Calculations on RbZr3C2O2 (P3m1, trigonal) with PBEsol yield a magnetization M of 0.00 μB per atom. Calculations on ScHf3CN3 (Pm-3m) with r²SCAN yield a magnetization M of 0.00 μB per atom. With r²SCAN, we obtain for MnBe3 (P4/mmm) a magnetization M of 0.00 μB per atom. Calculations on Rb2SnBr4 (Cmce) with r²SCAN+rVV10 yield a magnetization M of 0.00 μB per atom. Calculations on TbPd2P2 (P4/nmm, tetragonal) with r²SCAN (remark: 4f moments left out) yield a magnetization M of 0.00 μB per atom. When TbPd2P2 (I4/mmm) is measured, the saturation moment per atom is 1.8 μB (single crystal, in a saturating field, 2 K, extraction magnetometry). Calculations on PbGaO(BO3) (Pnma, orthorhombic) with r²SCAN+rVV10 yield a magnetization M of 0.00 μB per atom. With PBEsol, we obtain for SrPd2Tl2 (I4/mmm, tetragonal) a magnetization M of 0.00 μB per atom. With PBEsol, we obtain for NaOH (Cmc21) a magnetization M of 0.00 μB per atom. With r²SCAN, we obtain for Sc4Re5Al3 (P-6m2, hexagonal) (remark: the magnetic order is undecided) a magnetization M of 0.09 μB per atom. With r²SCAN+rVV10, we obtain for RbK2P (Fm-3m, cubic) a magnetization M of 0.00 μB per atom. Calculations on SrZn2O3 (Cmc21, orthorhombic) with PBEsol yield a magnetization M of 0.00 μB per atom. Calculations on Bi2TeO4Br2 (Imm2) with r²SCAN+rVV10 yield a magnetization M of 0.00 μB per atom. Calculations on K3TlCl4 (Pm-3m, cubic) with optB86b-vdW yield a magnetization M of 0.00 μB per atom. With r²SCAN, we obtain for YbAl2 (Fd-3m) a magnetization M of 0.00 μB per atom. Calculations on Na3LuI6 (C2, monoclinic) with r²SCAN+rVV10 yield a magnetization M of 0.00 μB per atom. Calculations on CuSiSe2I (Pmn21, orthorhombic) with r²SCAN+D4 yield a magnetization M of 0.00 μB per atom.